Computed values

Calculations on KAuPSe3 [C2/m] (-1.2% uniaxial strain along [100]) with ωB97X yield a theoretical band gap of 6.55 eV. As measured, unstrained KAuPSe3 (C2/m) has a band gap of 1.93 eV (powder, 295 K, diffuse reflectance absorption edge).
Calculations on CaTiIrAl intermetallic [F-43m] with PBEsol+DMFT yield a theoretical band gap of 0.68 eV.
Calculations on 2H-germanium carbide with r2SCAN meta-GGA yield a theoretical band gap of 2.69 eV.
Calculations on Mg2Mn3S2Te3 [R3m] with GW (G₀W₀@r2SCAN) yield a theoretical band gap of 1.58 eV.
Calculations on MgZr3Ir2NiIn2 [Amm2] with HSE06 hybrid DFT yield a theoretical band gap of 0.00 eV.
With HSE06 hybrid DFT, we obtain for AuTaH6 [R-3m] a theoretical band gap of 0.00 eV.
With HLE17, we obtain for MgGe2Sn2O5 [Cm] a theoretical band gap of 2.38 eV.
With r2SCAN meta-GGA, we obtain for LaNiSb (lanthanum nickel antimonide) [P6_3/mmc] (biaxially strained by +1.2% in the (10-10) plane) a theoretical band gap of 0.00 eV.
Calculations on CTe2 [Pbcn] (+1.6% biaxial strain in the (001) plane) with r2SCAN meta-GGA yield a theoretical band gap of 1.31 eV.
With HSE06 hybrid DFT, we obtain for 2H-WSe2 [P63/mmc] a theoretical band gap of 1.52 eV. Measurements on it find a band gap of 1.2 eV (layer-type).
Calculations on ordered Ba0.5Sr0.5LaNO [R3m] (ordered, space group R3m, 40% unlike pairs) with BEEF-vdW yield a theoretical band gap of 1.24 eV.
With HSE06 hybrid DFT, we obtain for CoPd2Zn [P4mm] (+0.75% biaxial strain in the (001) plane) a theoretical band gap of 0.00 eV.
Calculations on C2N2Te [Cmce] (at 3 GPa) with HSE06+D3 yield a theoretical band gap of 3.88 eV.
Calculations on Ca3MgTe4O16 [C2] with HSE06 hybrid DFT yield a theoretical band gap of 3.56 eV.
Calculations on Pt2Co4Pd intermetallic [R3m] with PBEsol+DMFT yield a theoretical band gap of 0.00 eV.
Calculations on KRuAlH6 (potassium ruthenium aluminum hydride) [P312] with HSEsol yield a theoretical band gap of 3.31 eV.
With HSE06 hybrid DFT, we obtain for TiMoSeTe3 [P-6m2] (using the NbMoSeTe3 cell parameters) a theoretical band gap of 0.00 eV.
Calculations on MnS [P42/mnm] (at 2.5 GPa) with PBEsol+DMFT yield a theoretical band gap of 1.97 eV.
With TASK, we obtain for ordered K0.25Rb0.75LiTe [Pmm2] a theoretical band gap of 4.85 eV.
Calculations on stibivanite-2M (Sb2VO5) (ferromagnetically ordered) with mTASK yield a theoretical band gap of 2.23 eV.
With DFT (PBEsol), we obtain for wolframite-type gallium tantalate (+3% (001) biaxial strain, out-of-plane dimension fixed) a theoretical band gap of 3.34 eV. Experimentally, unstrained GaTaO4 (P2/c) has a band gap of 4.61 eV (powder, diffuse reflectance).
With HSE06 hybrid DFT, we obtain for Cd3Zn2Se2Te3 [Imm2] a theoretical band gap of 1.49 eV.
Calculations on Mg4HfAg5 [P4/mmm] with r2SCAN meta-GGA yield a theoretical band gap of 0.00 eV.
With HSE06 hybrid DFT, we obtain for SrPb5Te6 (strontium lead telluride) [C2/m] a theoretical band gap of 1.55 eV.